Calculated properties

[PBE] Cu3Au-type TiZn3: volume = 15.1 Å³ per atom [experiment: volume 15.20 Å³/atom (diffraction)]
[PBEsol] Li4NCl (R-3m), -2% (0001) biaxial strain: volume = 11.9 Å³ per atom
[PBE] Y2GaIn2As (Amm2): volume = 23.5 Å³ per atom
[SevenNet-0 (machine-learned potential)] niobium(III) nitride (I41md): volume = 11.1 Å³ per atom [experiment: NbN (Fm-3m): volume 10.52 Å³/atom (diffraction)]
[optB88-vdW] AlB2-type HfB2 (P6/mmm), +1.6% uniaxial strain along [0001]: volume = 10.0 Å³ per atom [experiment: unstrained HfB2 (P6/mmm): volume 9.90 Å³/atom (diffraction)]
[PBE] Ba3In2O6 (I4/mmm): volume = 17.9 Å³ per atom [experiment: volume 17.29 Å³/atom (diffraction)]
[PBEsol+D3] InGaPAs (Cm), -1.5% (001) biaxial strain: volume = 23.6 Å³ per atom
[PET-MAD-S 1.6 (machine-learned potential)] NaNbN2 (R-3m), +3% biaxial strain in the (0001) plane: volume = 12.4 Å³ per atom
[PBEsol] Ag6BiSbO8 (P2): volume = 14.1 Å³ per atom
[PBEsol] WMo3 (C2/m), -1.5% (010) biaxial strain: volume = 15.2 Å³ per atom
[PBE] FePtNi2 (P-6m2), +1.2% strain applied along the [1-100] axis: volume = 12.7 Å³ per atom
[PBEsol] CdZn3O4 (P3m1), +1.5% strain applied along the [0001] axis: volume = 12.8 Å³ per atom
[PET-OMAD-S (machine-learned potential)] AlB2-type MgB2 (P6/mmm): volume = 9.5 Å³ per atom [experiment: volume 9.68 Å³/atom (diffraction)]
[PET-MAD-S 1.6 (machine-learned potential)] Tc2N (P63/mmc): volume = 11.2 Å³ per atom
[r2SCAN] platinum dialuminide (I4/mmm): volume = 15.0 Å³ per atom [experiment: PtAl2 (Fm-3m): volume 17.20 Å³/atom (diffraction)]
[r2SCAN] Si4CSn3 (Pm), P = 1 GPa: volume = 21.7 Å³ per atom